1. MnRhO2(SeO3) (space group P21/c, #14): r²SCAN+U+rVV10 E_form -1.27 eV/atom
2. Ta2NbMn3 (space group P-3m1, #164): r²SCAN E_form -0.08 eV/atom
3. Nb3Fe2Co4Al3 (space group P-3m1, #164): GGA-PBEsol E_form -0.41 eV/atom
4. SrCuIn5 (space group Amm2, #38), nonmagnetic calculation: r²SCAN E_form -0.31 eV/atom
5. Ba3Sr4Gd3Lu3NiTe12 (space group R3): r²SCAN E_form -1.67 eV/atom
6. Ir2MnSn (space group I-4m2, #119): r²SCAN E_form -0.14 eV/atom
7. WMo3N6 (space group P21/m): r²SCAN E_form -0.39 eV/atom
8. o'-P2O5 (space group Pnma): r²SCAN+rVV10 E_form -2.16 eV/atom [measured: P2O5 (hexagonal, R3c): formation enthalpy -2.2091 eV/atom (298.15 K, relative to white P)]
9. Os2Si (space group P63/mmc): r²SCAN E_form -0.02 eV/atom
10. ZrO(CO3) (zirconyl carbonate) (space group Pbcm, #57): r²SCAN+rVV10 E_form -2.52 eV/atom
11. ScTh3P2O3N (space group Imm2, #44): r²SCAN E_form -2.75 eV/atom
12. PbHfF8 (space group I-4m2, #119): r²SCAN E_form -3.04 eV/atom
13. NiScGa2S5 (space group R3m, #160): r²SCAN+rVV10 E_form -1.10 eV/atom
14. γ-TiCu (space group P4/nmm): r²SCAN E_form -0.14 eV/atom [measured: formation enthalpy -22.2 kJ/mol (powder, calorimetry)]
15. BaMgVF6 (space group Cccm): r²SCAN+U E_form -3.66 eV/atom
16. TiW2O7 (space group I-4m2, #119): HSE06+D3 E_form -2.24 eV/atom
17. V3Fe2C2 (space group I4/mmm): GGA-PBEsol E_form -0.40 eV/atom
18. Li2O (lithium oxide) (space group P-6, #174): r²SCAN E_form -1.86 eV/atom [measured: Li2O (Fm-3m): formation enthalpy -598 kJ/mol, or -2.066 eV/atom (298 K, Kubaschewski thermochemical tables)]
19. R-niobium pentoxide, nonmagnetic calculation: r²SCAN E_form -2.88 eV/atom [measured: Nb2O5 (phase not stated): formation enthalpy -1905 kJ/mol, or -2.821 eV/atom (298 K)]
20. CrNi2Ir (space group Pmmn, #59): r²SCAN E_form -0.04 eV/atom
21. NiCuAu2 (space group P4/mmm, #123): r²SCAN E_form 0.03 eV/atom
22. Ti4CoIr (space group P4/mmm, #123): r²SCAN E_form -0.51 eV/atom
23. CuNiCoFeO4 (space group Pm, #6): r²SCAN+U E_form -1.23 eV/atom
24. MgV4Pd2 (space group I4/mmm, #139): r²SCAN+rVV10 E_form -0.29 eV/atom